First-principles data

PET-OMat-S (machine-learned potential) gives ZnHgSe2 (P3m1) a shear modulus (Hill average) of 19.15 GPa, a Young's modulus (Hill average) of 50.66 GPa, an elastic constant C11 of 71.27 GPa, an elastic constant C12 of 36.11 GPa, an elastic constant C13 of 31.27 GPa and an elastic constant C33 of 90.39 GPa.

SevenNet-0 (machine-learned potential) predicts that CrTiC2 (Fd-3m) has a shear modulus (Hill average) of 105.5 GPa, a Young's modulus (Hill average) of 280.1 GPa, a highest zone-centre vibration of the computed cell of 762.7 cm⁻¹, an energy relative to the R-3m order of 5.168 meV/atom, a Poisson's ratio (Hill average) of 0.327 and a longitudinal speed of sound in a polycrystal of 8.581 km/s.

PET-MAD-S 1.6 (machine-learned potential) predicts that InB3Sb4 (Pm) has a shear modulus (Hill average) of 45.38 GPa and a Young's modulus (Hill average) of 112.9 GPa.

PET-OMat-S (machine-learned potential) gives CaBe3O4 (I-42m) a shear modulus (Hill average) of 41.22 GPa, a Young's modulus (Hill average) of 112.7 GPa, an elastic constant C11 of 256.0 GPa, an elastic constant C12 of 114.6 GPa, an elastic constant C13 of 130.3 GPa and an elastic constant C33 of 126.9 GPa.

DFT-LDA gives Al2BiLaO6 (P4/mmm) a shear modulus (Hill average) of 140.1 GPa, a Young's modulus (Hill average) of 346.9 GPa, an elastic constant C11 of 373.4 GPa, an elastic constant C12 of 144.3 GPa and an elastic constant C13 of 142.5 GPa.

PET-OMat-S (machine-learned potential) predicts that Mg5S4Se (Cm) has a shear modulus (Hill average) of 18.25 GPa, a Young's modulus (Hill average) of 49.05 GPa, a Poisson's ratio (Hill average) of 0.344, a longitudinal speed of sound in a polycrystal of 5.780 km/s, a transverse speed of sound in a polycrystal of 2.822 km/s and an elastic Debye temperature of 328.0 K.

GFN1-xTB (tight binding) gives SnSi2 (Imma) a shear modulus (Hill average) of 29.30 GPa and a Young's modulus (Hill average) of 78.24 GPa.

PET-OMat-S+D3(BJ) (machine-learned potential) predicts that rock-salt ScN (Fm-3m) has a shear modulus (Hill average) of 161.9 GPa, a Young's modulus (Hill average) of 383.7 GPa, an energy relative to the P63/mmc structure of -160.7 meV/atom, a Poisson's ratio (Hill average) of 0.185, a longitudinal speed of sound in a polycrystal of 9.799 km/s and a transverse speed of sound in a polycrystal of 6.092 km/s.

SevenNet-l3i5 (machine-learned potential) predicts that CaBaF2Br2 (R3m) has a shear modulus (Hill average) of 8.08 GPa, a Young's modulus (Hill average) of 22.28 GPa, an elastic constant C11 of 47.22 GPa, an elastic constant C12 of 35.89 GPa, an elastic constant C13 of 14.94 GPa and an elastic constant C33 of 50.73 GPa.

PET-MAD-S 1.6 (machine-learned potential) gives Pt2YKP2 (Pmm2) a shear modulus (Hill average) of 31.78 GPa and a Young's modulus (Hill average) of 85.24 GPa.

PET-MAD-S 1.6 (machine-learned potential) gives niobium phosphide (I4_1md) a shear modulus (Hill average) of 99.42 GPa, a Young's modulus (Hill average) of 249.4 GPa, an elastic constant C11 of 293.7 GPa, an elastic constant C12 of 123.5 GPa, an elastic constant C13 of 113.9 GPa and an elastic constant C33 of 242.0 GPa. In the lab, it shows a C11 of 350 GPa (tetragonal non-centrosymmetric, single crystal, 77 K, ultrasound pulse-echo) and a C33 of 280 GPa (tetragonal, 1.8 K, ultrasound pulse-echo with density).

PET-OMat-S (machine-learned potential) gives MoCu2Na2O6 (C2) a shear modulus (Hill average) of 38.36 GPa, a Young's modulus (Hill average) of 96.35 GPa, a Poisson's ratio (Hill average) of 0.256, a longitudinal speed of sound in a polycrystal of 5.189 km/s, a transverse speed of sound in a polycrystal of 2.971 km/s and an elastic Debye temperature of 421.4 K.

SevenNet-0 (machine-learned potential) gives Cu2MoTi (P4mm) (remark: doubtful: it relaxed to a cell whose proportions differ from the given one's by over 8%) a shear modulus (Hill average) of 41.70 GPa, a Young's modulus (Hill average) of 116.3 GPa, an elastic constant C11 of 216.7 GPa, an elastic constant C12 of 172.2 GPa, an elastic constant C13 of 161.2 GPa and an elastic constant C33 of 226.7 GPa.

DFT (PBEsol) predicts that SiGe (P-6m2) has a shear modulus (Hill average) of 55.29 GPa, a Young's modulus (Hill average) of 135.4 GPa, an elastic constant C11 of 165.9 GPa, an elastic constant C12 of 46.60 GPa and an elastic constant C13 of 30.83 GPa.

PET-OMat-S (machine-learned potential) gives MoSi2C3 (P3m1) a shear modulus (Hill average) of 86.32 GPa, a Young's modulus (Hill average) of 227.8 GPa, an elastic constant C11 of 358.1 GPa, an elastic constant C12 of 126.4 GPa, an elastic constant C13 of 114.6 GPa and an elastic constant C33 of 472.3 GPa.

MACE-MPA-0 (machine-learned potential) gives Nb3HfC4 (Pmmn) a shear modulus (Hill average) of 141.9 GPa, a Young's modulus (Hill average) of 370.1 GPa, a Poisson's ratio (Hill average) of 0.304, a longitudinal speed of sound in a polycrystal of 7.462 km/s, a transverse speed of sound in a polycrystal of 3.961 km/s and an elastic Debye temperature of 582.3 K.

PET-OMAD-S (machine-learned potential) gives Cd3Mg3S5Se (P3m1) a shear modulus (Hill average) of 40.28 GPa, a Young's modulus (Hill average) of 102.7 GPa, an elastic constant C11 of 128.7 GPa, an elastic constant C12 of 47.20 GPa, an elastic constant C13 of 51.09 GPa and an elastic constant C33 of 128.4 GPa.

PET-OMAD-S (machine-learned potential) predicts that SnPbCd2S4 (Cmmm) has a shear modulus (Hill average) of 25.64 GPa, a Young's modulus (Hill average) of 67.80 GPa, a Poisson's ratio (Hill average) of 0.322, a longitudinal speed of sound in a polycrystal of 3.917 km/s, a transverse speed of sound in a polycrystal of 2.007 km/s and an elastic Debye temperature of 238.3 K.

GFN1-xTB (tight binding) gives Al2GaP3 (I-4m2) a shear modulus (Hill average) of 36.98 GPa, a Young's modulus (Hill average) of 93.69 GPa, an elastic constant C11 of 123.4 GPa, an elastic constant C12 of 28.12 GPa, an elastic constant C13 of 49.89 GPa and an elastic constant C33 of 99.61 GPa.

GFN1-xTB (tight binding) gives IrCo2NiSi8 (C2/m) a shear modulus (Hill average) of 28.77 GPa, a Young's modulus (Hill average) of 80.81 GPa, a Poisson's ratio (Hill average) of 0.404, a longitudinal speed of sound in a polycrystal of 5.638 km/s, a transverse speed of sound in a polycrystal of 2.260 km/s and an elastic Debye temperature of 312.0 K.

MACE-MPA-0 (machine-learned potential) predicts that rock-salt TiN (Fm-3m) has a shear modulus (Hill average) of 163.9 GPa, a Young's modulus (Hill average) of 401.3 GPa, an elastic constant C11 of 542.7 GPa, an elastic constant C12 of 92.24 GPa, an elastic constant C44 of 132.3 GPa and a Poisson's ratio (Hill average) of 0.224. Experimentally, it has a shear modulus of 192 GPa (cubic), a Young's modulus of 350 GPa, a C11 of 631 GPa (cubic), a C12 of 165 GPa (cubic), a C44 of 163 GPa (cubic) and a Poisson's ratio of 0.19 (polycrystal, 298 K).

MACE-MPA-0 (machine-learned potential) gives PbB2SiO6 (R-3) a shear modulus (Hill average) of 65.72 GPa, a Young's modulus (Hill average) of 171.0 GPa, an elastic constant C11 of 331.8 GPa, an elastic constant C12 of 83.66 GPa, an elastic constant C13 of 99.53 GPa and an elastic constant C33 of 147.6 GPa.

MACE-MPA-0+D3(BJ) (machine-learned potential) gives AlYSc2O6 (R3) a shear modulus (Hill average) of 84.27 GPa, a Young's modulus (Hill average) of 215.8 GPa, an elastic constant C11 of 320.8 GPa, an elastic constant C12 of 144.0 GPa, an elastic constant C13 of 100.9 GPa and an elastic constant C33 of 199.8 GPa.

SevenNet-0 (machine-learned potential) predicts that Al3BP2As2 (Pmm2) has a shear modulus (Hill average) of 35.52 GPa and a Young's modulus (Hill average) of 93.37 GPa.

DFT (r2SCAN) predicts that rock-salt cadmium sulphide (Fm-3m) has a shear modulus (Hill average) of 36.71 GPa, a Young's modulus (Hill average) of 95.99 GPa, an elastic constant C11 of 135.1 GPa, an elastic constant C12 of 56.96 GPa and an elastic constant C44 of 35.21 GPa. In the lab, CdS (P63mc) shows a shear modulus of 15 GPa. In the lab, CdS (hexagonal, P63mc) shows a Young's modulus of 42 GPa (293 K, polycrystal average from single-crystal data).

PET-MAD-S 1.6 (machine-learned potential) predicts that Zn5S2Se2Te (R3m) has a shear modulus (Hill average) of 30.12 GPa, a Young's modulus (Hill average) of 77.81 GPa, an elastic constant C11 of 104.1 GPa, an elastic constant C12 of 44.86 GPa, an elastic constant C13 of 35.38 GPa and an elastic constant C33 of 120.9 GPa.

PET-OMat-S (machine-learned potential) predicts that SnSi5C6 (P31m) has a shear modulus (Hill average) of 158.9 GPa, a Young's modulus (Hill average) of 373.5 GPa, an elastic constant C11 of 425.2 GPa, an elastic constant C12 of 98.94 GPa, an elastic constant C13 of 51.82 GPa and an elastic constant C33 of 469.8 GPa.

PET-OMat-S (machine-learned potential) gives Cr3SiO8 (Pmmm) a shear modulus (Hill average) of 102.7 GPa and a Young's modulus (Hill average) of 265.7 GPa.

SevenNet-0 (machine-learned potential) predicts that Ni3CoGe2Si2 (Pm) has a shear modulus (Hill average) of 35.00 GPa and a Young's modulus (Hill average) of 97.67 GPa.

DFT (r2SCAN) predicts that niobium arsenide (I4_1md) (constrained to the NbP lattice) has a shear modulus (Hill average) of 111.1 GPa, a Young's modulus (Hill average) of 291.3 GPa, an elastic constant C11 of 401.0 GPa, an elastic constant C12 of 229.8 GPa, an elastic constant C13 of 193.6 GPa and an elastic constant C33 of 310.4 GPa.

SevenNet-l3i5 (machine-learned potential) gives titanium orthosilicate (Pnc2) a shear modulus (Hill average) of 98.91 GPa and a Young's modulus (Hill average) of 259.7 GPa.

DFT (PBE) predicts that rutile-type manganese difluoride has a shear modulus (Hill average) of 26.42 GPa, a Young's modulus (Hill average) of 71.97 GPa, a largest spin moment on one atom of 4.441 μB, a Poisson's ratio (Hill average) of 0.362 and a longitudinal speed of sound in a polycrystal of 5.687 km/s. As measured, it has a shear modulus of 30 GPa (single crystal, Voigt-Reuss-Hill average of measured single-crystal constants), an ordered moment of 4.98 μB (rutile, for Mn, extrapolated to 0 K), a Poisson's ratio of 0.343 (rutile, 298 K, Hill average from single-crystal elastic constants, resonance) and a longitudinal speed of sound of 5.738 km/s (rutile, 298 K, isotropic Hill average from single-crystal elastic constants, resonance).